Computed values

With DFT-r2SCAN, we obtain for In3AsS3 (space group Cm) an energy of formation of -0.61 eV per atom.
Calculations on Ni5Sn (space group Cmmm) with DFT-PBEsol yield an energy of formation of -0.12 eV per atom.
Calculations on CuMnO₂ (space group #2) (-1% (001) biaxial strain) with DFT (LDA) yield a net moment of 0.00 μB per atom.
Calculations on Ti₃Co₃GeSi₂ (space group #174) (ε = +3% along [0001], all other strain components zero) with SevenNet-0 (machine-learned potential) yield an energy relative to the unstrained cell of 8.420 meV/atom and a uniaxial stress, positive in tension of 6.744 GPa.
With DSH, we obtain for WMoS₄ (space group #187) (ordering with P-6m2 symmetry, 50% of pairs unlike) a theoretical band gap of 1.62 eV. In the lab, WMoS4 (alloy, P63/mmc) shows a band gap of 1.4 eV (photoluminescence at ambient conditions).
Calculations on HfSn₇B₄N₄ (space group #8) with DFT-PBEsol yield a volume of 16.2 Å³ per atom.
Calculations on Zr2Te (space group Cmcm) (+1.5% biaxial strain in the (010) plane) with rev-vdW-DF2 yield a density of states within about 0.2 eV of the Fermi level of 0.755 states/eV per atom.
Calculations on Tl2CdPbS4 (space group P42/mcm) with SevenNet-0 (machine-learned potential) yield an energy of formation of -0.27 eV per atom.
With DFT-PBEsol, we obtain for SiO₂ (space group #136) (keeping the GeO₂ lattice) a static permittivity of 28.9. Measurements on unstrained SiO2 (amorphous) find a static permittivity of 3.78 (298 K).
With SevenNet-l3i5 (machine-learned potential), we obtain for Cs3NaS4 (space group Immm) a volume of 36.9 Å³ per atom.
With DFT-HSE06, we obtain for Cs₂KRbMg₂Cd₂Sb₄ (space group #42) (ε = +2.4% along [100], all other strain components zero) a mean electron mass of 0.18 electron masses.
With DFT-PBEsol, we obtain for Zn6Sn (space group R-3m) (on the lattice of Ag6Sn) a density of states within about 0.2 eV of the Fermi level of 0.371 states/eV per atom.
Calculations on Xe (space group #194) with PBEsol+D3 yield an energy relative to the fcc structure of -0.03 meV/atom.
Calculations on Mo₃Co₂Cu₃ (space group #155) with MACE-MPA-0 (machine-learned potential) (remark: without LO-TO splitting) yield a top optical phonon of 307 cm⁻¹.
With DFT-PBEsol, we obtain for Li₂CaGe (space group #225) a Poisson's ratio (Hill average) of 0.195, a longitudinal speed of sound in a polycrystal of 5.190 km/s, a transverse speed of sound in a polycrystal of 3.196 km/s and an elastic Debye temperature of 404.2 K.
With DFT-PBEsol, we obtain for Y₂ScInN₄ (space group #69) an energy of formation of -1.39 eV per atom.
Calculations on LaGaH6 (space group R-3m) with DFT-PBEsol yield a volume of 9.0 Å³ per atom.
Calculations on Si2C3 (space group Imm2) (at 1 GPa) with r2SCAN+rVV10 yield a longest distance from C to its first shell of neighbours of 1.793 Å and a change in volume of -1.231 %.
Calculations on Zr5C4O (space group Immm) with DFT-HSE06 yield a volume of 12.7 Å³ per atom.
Calculations on Cu4Ni2SiGeO10 (space group Cm) (+2.25% uniaxial strain along [001]) with PET-OMat-S (machine-learned potential) yield an energy relative to the unstrained cell of 3.350 meV/atom and a uniaxial stress, positive in tension of 3.962 GPa.
With PET-OMat-S (machine-learned potential), we obtain for YCoGeSi (space group #63) a shear modulus (Hill average) of 41.53 GPa, a Young's modulus (Hill average) of 110.5 GPa, a Poisson's ratio (Hill average) of 0.331, a longitudinal speed of sound in a polycrystal of 5.199 km/s, a transverse speed of sound in a polycrystal of 2.614 km/s and an elastic Debye temperature of 339.6 K.
Calculations on Ca₂CdTe₃ (space group #71) with DFT (LDA) yield a volume of 28.8 Å³ per atom.
With SevenNet-l3i5 (machine-learned potential), we obtain for CuSnSb₂ (space group #122) (-1.5% (001) biaxial strain) a volume of 29.7 Å³ per atom.
Calculations on CaPbMo2O8 (space group I-4) with revTPSS (remark: doubtful: it includes the strain energy of another functional's geometry) yield an energy of formation of -2.09 eV per atom.